First-principles data

DFT-r2SCAN predicts that LiPt2In (space group I4/mmm) has a resistivity at 300 K of a square wire 8 nm wide in r2SCAN of 11.4 μΩ cm.

r²SCAN+rVV10 predicts that Pb₂NaSbTe₄ (space group C2/m, No. 12) (remark: without LO-TO splitting) has a highest zone-center phonon frequency of 156 cm⁻¹.

r²SCAN+rVV10 gives K₂GeTe₃ (space group P1̄, No. 2) a formation energy of -0.73 eV per atom.

r²SCAN+rVV10 gives Bi₃Pd₃Cs (space group P6₃/m, No. 176) a volume of 30.0 Å³ per atom.

a learned potential, quasi-harmonic to first order, on a structure that the potential relaxed and DFT didn't predicts that CoZr₂ (space group I4/mcm, No. 140) has a mean linear thermal expansion at 300 K by a learned potential of 5.9 10⁻⁶/K, a mean Grüneisen parameter at 300 K by a learned potential of 0.94, a thermal pressure coefficient at 300 K by a learned potential of 2.05 MPa/K, a thermal expansion along a at 300 K by a learned potential of 21.1 10⁻⁶/K, a thermal expansion along b at 300 K by a learned potential of 21.1 10⁻⁶/K and a thermal expansion along c at 300 K by a learned potential of -24.4 10⁻⁶/K. In experiments on it, the linear thermal expansion coefficient is 10.3 10⁻⁶/K (303 to 573 K, high-temperature powder XRD), the linear thermal expansion coefficient is 25.6 10⁻⁶/K (in the basal plane, 303 to 573 K, high-temperature powder XRD) and the linear thermal expansion coefficient is -20 10⁻⁶/K (along c, 303 to 573 K, high-temperature powder XRD).

DFT-HSE06 predicts that CeLi₂P₂ (space group P3̄m1, No. 164) has a computed band gap of 1.49 eV.

DFT-r2SCAN predicts that Be₃Ru (space group Pmmn, No. 59) has a formation energy of -0.40 eV per atom.

r²SCAN+rVV10, from the optical spectrum predicts that Na5InS2 (space group P4/nmm) has a plasma energy of the free electrons of 3.64 eV.